Compound, Space group, System, Method, Remark, Result, measured
Na3Cl2Br, "I4/mmm, tetragonal", -, WC, -, calculated widest band gap in the vicinity of the Fermi level 4.618 eV; calculated HOMO-LUMO gap 4.618 eV, -
ordered W0.75Mo0.25O3, "P4, tetragonal", -, DFT (PBE), -, calculated widest band gap in the vicinity of the Fermi level 0.749 eV; calculated HOMO-LUMO gap 0.749 eV, -
ScAlN2, C2/m, "neutral Al-on-Sc antisite (site 1 of 2), 24-atom cell", HSEsol, -, calculated widest band gap in the vicinity of the Fermi level 2.179 eV; calculated HOMO-LUMO gap 2.179 eV, -
4H-SiC, -, "substitutional Ga on the Si site (Ga_Si) (site 1 of 2), 1-in-16 replacement", DFT-LDA, -, calculated widest band gap in the vicinity of the Fermi level 1.972 eV; calculated HOMO-LUMO gap 0.000 eV, "undoped SiC (4H, P63mc): band gap = 3.26 eV (below 5 K)"
ordered Mg0.25Cd0.5Zn0.25O, "R3m, rhombohedral", "neutral Mg-on-Cd antisite (Mg_Cd) (site 2 of 2), 32-atom simulation cell", LAK, -, calculated widest band gap in the vicinity of the Fermi level 1.034 eV; calculated HOMO-LUMO gap 1.034 eV, -
WTe2, -, "sheet, under -0.75% of biaxial strain in its plane", revPBE, -, calculated widest band gap in the vicinity of the Fermi level 1.158 eV; calculated HOMO-LUMO gap 1.158 eV, -
ordered W0.25Mo0.75S2, "Pmm2, orthorhombic", -, PBE0@PBE, -, calculated widest band gap in the vicinity of the Fermi level 1.965 eV; calculated HOMO-LUMO gap 1.965 eV, -
InS, -, "substitutional Te on the S site (Te_S) in a sheet, 1-in-18 replacement", HSE06+D3(BJ), -, calculated widest band gap in the vicinity of the Fermi level 2.818 eV; calculated HOMO-LUMO gap 2.818 eV, -
SnSi4C5, R3m, "Ga substituting for Si (site 2 of 4), 1 in 12", DFT (PBEsol), -, calculated widest band gap in the vicinity of the Fermi level 1.261 eV; calculated HOMO-LUMO gap 0.000 eV, -
ordered Sn0.25Ge0.75O2, "P2, monoclinic", "neutral Ge vacancy defect (Vac_Ge) (site 1 of 3), 24-atom simulation cell", HSE06@PBE, -, calculated widest band gap in the vicinity of the Fermi level 1.568 eV; calculated HOMO-LUMO gap 1.550 eV; total spin moment per cell 4 μ_B; highest spin magnetic moment among all atomic sites 0.399 μ_B, -
LaYHf2O7, "Imma, orthorhombic", "neutral O vacancy defect (Vac_O) (site 3 of 4), 44-atom simulation cell", PBE0@PBE, -, calculated widest band gap in the vicinity of the Fermi level 3.206 eV; calculated HOMO-LUMO gap 2.894 eV, -
wurtzite MgTe, P63mc, "neutral Mg interstitial, 36-atom cell", hybrid DFT (HSE06), -, calculated widest band gap in the vicinity of the Fermi level 1.921 eV; calculated HOMO-LUMO gap 0.541 eV, "undoped MgTe (β, wurtzite, P63mc): band gap = 3.49 eV (direct)"
laffittite (AgHgAsS3), -, -, revTPSS, -, calculated widest band gap in the vicinity of the Fermi level 1.312 eV; calculated HOMO-LUMO gap 1.312 eV, band gap = 1.9 eV (powder)
Ni2SiO4, Fd-3m, "Sb substituting for Si, 1 in 4", PBEsol+U, "doubtful: the moment doesn't fit the electron count, so bands are partly filled on this k-mesh", calculated widest band gap in the vicinity of the Fermi level 0.788 eV; calculated HOMO-LUMO gap 0.000 eV, -
W4S5Se3, Cm, -, HSE06@PBE, -, calculated widest band gap in the vicinity of the Fermi level 1.426 eV; calculated HOMO-LUMO gap 1.426 eV, -
HfTiZr2O8, Fmm2, "F substituting for O (4-fold site), 1 in 16", r2SCAN+D3(BJ)-ATM, -, calculated widest band gap in the vicinity of the Fermi level 3.345 eV; calculated HOMO-LUMO gap 0.379 eV, -